First-principles data

We ran DFT (r2SCAN) on CsKPtC₂ [P2/c] (2 + 2 superlattice) and found that its formation energy from the elements is -0.2 eV atom⁻¹.
We ran DFT-LDA on a two-dimensional crystal of InSe (two layers, turned 180°, Se over a hollow) and found that its interlayer binding energy E_b of the two sheets is 0.173 J/m².
When a sheet of C (two layers, parallel, C over a hollow) is calculated with rev-vdW-DF2 (remark: doubtful), the work function Φ is 4.5 eV.
We ran DFT (PBEsol) on HfTiBC [Pmc2₁] (1 + 1 superlattice) and found that its density of electronic states g(E) within roughly 0.4 eV on either side of the Fermi level is 0.305 states/eV per atom.
Measurements on LiAg (Pm-3m) find a volume of 15.90 Å³/atom (diffraction). We ran PET-OMat-S (machine-learned potential) on LiAg [R3̄m] (1 + 1 superlattice) and found that its V/N is 17 Å^3/atom.
When Li2SrNb2O7 [I4/mmm] is calculated with DFT (PBEsol), the hole effective mass m_h* harmonically averaged over directions is 1.605 m0.
Experimentally, TiO2 (I41/amd) has a bulk modulus of 179 GPa (anatase, single crystal, 298 K, high-pressure single-crystal X-ray diffraction). When anatase (TiO₂) is calculated with DFT (PBEsol), the bulk modulus K is 192 GPa.
We ran MEAM (force field) on L10 NiPd [P4/mmm] (1 + 1 superlattice) and found that its bulk modulus K is 188 GPa.
In the lab, FeCO3 (R-3c) shows a = 4.689, c = 15.373 Å (siderite) and a density of 3.96 g/cm³ (siderite, pure FeCO3). When calcite-type FeCO₃ is calculated with DFT (PBEsol), the cell length a is 4.674 angstrom, the unit-cell edge length c is 14.89 angstrom, the mass density is 4.098 g/cm3, the mean NN distance is 1.455 angstrom and the mean nearest-neighbour (NN) distance of iron for a coordination number of 6 is 2.110 angstrom.
We ran DFT (PBEsol) on YScAlN₃ [P2/m] (1 + 1 superlattice) and found that its formation energy from the elements is -1.6 eV atom⁻¹.
We ran SCAN on MgSn₂I₃Br₃ [P31m] (1 + 1 superlattice) (remark: doubtful: it includes the strain energy of another functional's geometry) and found that its formation energy from the elements is -1.0 eV atom⁻¹.
Experimentally, CdCO3 (R-3c) has a = 4.92, c = 16.298 Å (calcite type (otavite), 299 K, X-ray diffraction) and a density of 5.024 g/cm³ (otavite, X-ray cell). When otavite (CdCO₃) is calculated with DFT (PBEsol), the cell length a is 4.952 angstrom, the unit-cell edge length c is 16.22 angstrom, the mass density is 4.988 g/cm3, the mean NN distance is 1.493 angstrom and the mean nearest-neighbour (NN) distance of cadmium for a coordination number of 6 is 2.296 angstrom.